| Compound | Symmetry | Theory | Volume [Å³ per atom] | experiment |
|---|---|---|---|---|
| K$_2$Se$_3$ (potassium triselenide) | Immm | r2SCAN+rVV10 | 28.1 | K2Se3 (Cmc21): volume = 30.89 Å³/atom (diffraction) |
| Li$_3$O$_2$ | P6$_3$/mmc | DFT-r2SCAN | 8.4 | - |
| YNiO$_3$ (yttrium nickelate) | Pbcm | DFT-r2SCAN | 12.3 | - |
| SrOs$_2$Be$_2$ | I4/mmm | SCAN | 16.7 | - |
| MgTa$_2$Se$_4$ | Pnnm | DFT-r2SCAN | 20.5 | - |
| RbTlAl$_2$O$_4$ | Pmn2$_1$ | DFT-r2SCAN | 15.6 | - |
| Ga$_2$TaO$_3$ | P-31m | r2SCAN+rVV10 | 14.7 | - |
| DyNiCuSi$_2$ | P4/nmm | DFT-r2SCAN | 15.1 | - |
| GeSi | P-3m1 | DFT-r2SCAN | 21.4 | - |
| CuNi6O8 | Fm-3m | DFT-r2SCAN | 9.4 | - |
| Pb$_2$AsS | R-3m | r2SCAN+rVV10 | 25.9 | - |
| Y3AsN4 | R3m | DFT-r2SCAN | 14.3 | - |
| CrVO$_4$ (chromium vanadate) | Imma | r2SCAN+U | 10.1 | CrVO4 (Cmcm): volume = 11.38 Å³/atom (diffraction) |
| La$_2$BeAl$_2$O$_7$ | P-42$_1$m | DFT-HSE06 | 12.7 | - |
| Pt5Te6 | R-3m | r2SCAN+D4 | 23.5 | - |
| Sr$_4$Ta$_3$VO$_{12}$ | Im-3m | DFT-r2SCAN | 12.9 | - |